First-principles data

- NbMoCSi (#25): LDA mean atomic volume 13.2 Å^3/atom
- TiVCN (#123), lattice fixed to that of TiNbCN: PBEsol DOS within ~0.2 eV of E$_F$ 0.597 states/eV per atom, average electron speed at the Fermi level 4.304 10⁵ m/s
- HfMoWTiO$_8$ (#6): AM05 ΔH$_f$ -2.50 eV/atom
- β-Si$_3$N$_4$ (#176), under uniaxial strain of -1.5% in the [0001] direction: HSE06 theoretical energy gap 5.96 eV; vs lab value: unstrained Si3N4 (amorphous): band gap = 5.0 eV (stoichiometric)
- LiGaO$_2$ (#194): PBE (remark: without LO-TO splitting) highest optical phonon frequency at Γ 925 cm-1
- Sn$_4$SSe$_3$ (#123): PBE ΔH$_f$ -0.42 eV/atom
- CsRbI$_2$ (#164): MACE-MPA-0 (machine-learned potential) elastic stiffness constant C$_{44}$ 5.68 GPa
- Mn$_2$SiO$_4$ (#227): PET-OMat-S (machine-learned potential) (remark: not the ground state) speed of sound (longitudinal, polycrystalline) 7.707 km/s, v$_t$ (polycrystal) 4.152 km/s, Debye temperature from elastic constants 623.2 K; vs lab value: Mn2SiO4 (Pnma): longitudinal speed of sound = 6.99 km/s (300 K, isotropic average, from elastic constants), Debye temperature = 535 K (300 K, from elastic constants, derived from measured elastic moduli at T); Mn2SiO4 (olivine, Pnma): transverse speed of sound = 3.636 km/s (single crystal, 298 K, Hill average of single-crystal constants, resonance)
- Ba3HfNb2O9 (P4/mmm): PW91 (remark: doubtful: it includes the strain energy of another functional's geometry) ΔH$_f$ -3.16 eV/atom
- BaPbFeBiO$_6$ (#216), opposite spins on successive (111) layers: PBEsol (remark: doubtful: the cells may differ in a second way, such as a distortion that only some of them made, so their differences needn't come from the stated change) mean atomic volume 14.1 Å^3/atom
- face-centered cubic Ni: r²SCAN elastic stiffness constant C$_{12}$ 174.1 GPa, elastic stiffness constant C$_{44}$ 142.6 GPa, largest single-site spin moment (m$_{max}$) 0.737 μ_B, Poisson's ratio from the Hill-averaged bulk and shear moduli 0.292, speed of sound (longitudinal, polycrystalline) 6.235 km/s, v$_t$ (polycrystal) 3.378 km/s; vs lab value: C12 = 147.3 GPa (fcc), C44 = 124.2 GPa (fcc), ordered moment = 0.62 μB (for Ni, neutron scattering), Poisson's ratio = 0.31 (293 K), longitudinal speed of sound = 5810 m/s (fcc, 293 K), transverse speed of sound = 2990 m/s (polycrystal, unmagnetized)
- enargite Cu$_3$AsS$_4$, +0.5% biaxial strain parallel to (001): PBE unit-cell edge length a 7.501 Å, unit-cell parameter b 6.506 Å, unit cell dimension c 6.166 Å, ρ$_{calc}$ 4.347 g cm⁻³, mean distance to the closest neighbouring atom 2.291 Å, minimum first-shell distance around As 2.289 Å; vs lab value: Cu3AsS4 (Pmn21): a = 7.426, b = 6.452, c = 6.163 Å (diffraction, on the paper's own axes); unstrained Cu3AsS4 (enargite, Pmn21): density = 4.463 g/cm³ (299 K)
- Ga2NP (P3m1): PBEsol bulk modulus B 112 GPa
- SiPCl (#1): GLLB-SC hole effective mass (harmonic mean over directions) 0.520 mₑ
- Pb$_2$TiSnO$_6$ (#87): r²SCAN theoretical energy gap 2.77 eV
- Mn3PdFe3 (R3): PBEsol (remark: doubtful) ρ$_{calc}$ 9.629 g cm⁻³, mean distance to the closest neighbouring atom 2.354 Å, unit-cell edge length a 6.541 Å, unit cell dimension c 6.127 Å, average Mn-site bond length (12 nearest neighbors) 2.476 Å